Calculated properties

chalcopyrite silver indium sulfide [I-42d], silver-site zinc, on 1 of 8 sublattice sites by SevenNet-0 (machine-learned potential) => energy of substitution -0.9 eV
rhombohedral lanthanum oxyfluoride [R-3m] by HSE06@PBE => theoretical smallest valence-to-conduction band gap at the same k-point 6.499 eV
delta-gallium selenide [P63mc], freestanding sheet, 3-layer stack by r²SCAN+D3(BJ) => theoretical smallest valence-to-conduction band gap at the same k-point 1.856 eV [experiment: GaSe (P63mc): band gap 2.3 eV (film, 3 layers, 77 K, scanning tunnelling spectroscopy)]
thallium iodide(110) slab [Fm-3m], 7.6 Å thick layer by GGA-PBE => mean distance to the closest neighbouring atom 3.488 angstrom, separation of the film's two opposite outermost atomic planes 4.914 angstrom, minimum interatomic distance 3.457 angstrom
Ga4AlP5 [Imm2], (100) surface, 7.8 Å film by HSE06@PBE => ionisation energy 5.9 eV
HfZr5Au2Ag(100) slab [Fmm2], 4.6 Å thick layer by SevenNet-0 (machine-learned potential) => specific surface energy 1.4 J m-2
Nb2MoN3 [P-6m2] by GGA-PBEsol => a 2.911 angstrom, c-axis lattice parameter 8.499 angstrom
WMo3 [R-3m] by DFT-LDA => D(E) averaged from about 0.2 eV below to about 0.2 eV above EF 0.583 states/eV per atom, Fermi-surface average of vF 7.622 10⁵ m/s
Zn2SSe [R3m] by DFT-LDA => theoretical maximum gap around the Fermi energy 1.585 eV, theoretical energy of the lowest unoccupied state relative to the highest occupied state 1.585 eV
Li2Be2GeS [P4mm], neutral Be-on-Ge antisite, 24-atom cell, from the pure elements by GGA-PBE => defect formation enthalpy ΔHf 1.9 eV
BaSrF4(11-20) slab [R-3m], 4.3 Å thick layer by GGA-PBEsol => ionisation energy 6.6 eV
SnSbPS6 [R3], tin-site gallium, on 1 of 4 sublattice sites by HSEsol => theoretical maximum gap around the Fermi energy 1.084 eV, theoretical energy of the lowest unoccupied state relative to the highest occupied state 0.058 eV, largest single-site spin moment (m_max) 0.058 Bohr magnetons
Sn2Ge7Si [Cm] by GGA-PBE => a 7.249 angstrom, b lattice parameter 4.185 angstrom, c-axis lattice parameter 17.23 angstrom
HfPtS2Se2 [Pm], freestanding sheet, 2-layer stack by DFT-LDA (remark: doubtful: the gap is so narrow that the bands may be inverted) => conduction-band effective mass 0.45 m₀
half-Heusler ScAuSn [F-43m], (110) surface, 9.1 Å film by GGA-PBE (remark: doubtful: it includes the strain energy of another functional's geometry) => specific surface energy 1.2 J m-2
ScNbCo2Sb2(11-20) slab [R3m], 8.3 Å thick layer by DFT-LDA => ionisation energy 4.4 eV